## tetragonal Pd₂SrSi₂ (space group P4/nmm)
r2SCAN results
density of states within about 0.2 eV of the Fermi level: 0.436 states/eV per atom

## RbFeCl3 (space group Pm-3m), -0.75% uniaxial strain along [001]
PET-OMat-S (machine-learned potential) results
volume: 25.0 Å³ per atom

## hexagonal ZnNi₆Mn (space group P6̄m2), ε_[11̄00] = -1.2%, uniaxial
MACE-MPA-0 (machine-learned potential) results
volume: 11.4 Å³ per atom

## monoclinic GaAlHgSe₂Te₂ (space group C2)
HSE06 results
volume: 29.6 Å³ per atom

## hexagonal Ni₃TiGe₂ (space group P6₃/mmc), ε_[0001] = -1.6%, uniaxial
TM results
density of states within about 0.4 eV of the Fermi level: 0.694 states/eV per atom

## HfZr2NiSi4 (space group Pm), -0.75% biaxial strain in the (010) plane
r2SCAN results
longest distance from Si to its first shell of neighbours: 3.231 Å
strain normal to the (010) plane: 0.676 %

## Lu2NiO4 (space group Fmmm)
r2SCAN results
remark: doubtful
hole mass (harmonic mean over directions): 0.781 m_e

## tetragonal Rh₂NpSi₂ (space group I4/mmm)
HSE06 results
computed band gap: 0.00 eV

## rhombohedral HgNa₄P₂ (space group R3̄m), ε_[0001] = +1.5%, uniaxial
GW (G0W0@PBE) results
computed smallest direct gap: 1.938 eV

## orthorhombic CGeSi₃ (space group Imm2)
r2SCAN results
volume: 15.9 Å³ per atom

## tetragonal Cu₃Pt₄ (space group I4/mmm), keeping the Au₄Cu₃ lattice
PBEsol results
mean distance to the nearest neighbour: 2.618 Å
mean distance from the Pt site to its first shell of neighbours: 2.813 Å

## tetragonal AgRu₂Nb (space group P4/mmm)
SCAN+rVV10 results
volume: 14.9 Å³ per atom

## tetragonal cadmium orthogermanate (space group I4/mmm)
MACE-MPA-0 (machine-learned potential) results
bulk modulus: 145 GPa

## tetragonal GaCo₄Ru₃ (space group P4/mmm)
PBEsol results
energy of formation: 0.06 eV per atom

## Nb5P (space group Cmmm)
r2SCAN results
energy of formation: -0.28 eV per atom

## orthorhombic PbIr₂ (space group Pnma), keeping the Ir₂Sn lattice
HSE06 results
computed band gap: 0.00 eV

## orthorhombic VNbCr₂O₈ (space group Pmmm)
BLYP results
energy of formation: -2.33 eV per atom

## TaMn2Ga (space group P4/mmm), +1.2% biaxial strain in the (001) plane
LDA results
net moment: 0.45 μB per atom

## monoclinic ordered Al₀.₂₅In₀.₇₅Br₃ (space group C2), +2.4% (100) biaxial strain, out-of-plane dimension fixed
r2SCAN+D3(BJ) results
computed band gap: 3.02 eV

## orthorhombic SnNiLa₂ (space group Pnma)
HSE12 results
density of states within about 0.4 eV of the Fermi level: 0.444 states/eV per atom

## monoclinic ordered Mg₀.₅Cd₀.₂₅Zn₀.₂₅Te (space group C2)
HSE06 results
volume: 32.9 Å³ per atom

## cubic silicon (space group Pm3̄m)
PBEsol results
volume: 16.0 Å³ per atom
experiment: Si (Fd-3m): volume 20.02 Å³/atom (298 K, diffraction)

## MgIn2SeSTe2 (space group Pc)
r2SCAN+SOC results
remark: doubtful: it includes the strain energy of another functional's geometry
energy relative to the P1 order with 67% unlike pairs: 12.15 meV/atom

## tetragonal GaFe₅Ge₂ (space group I4/mmm)
PET-OMat-S (machine-learned potential) results
lowest optical phonon at the zone centre (negative if imaginary): 100.8 cm⁻¹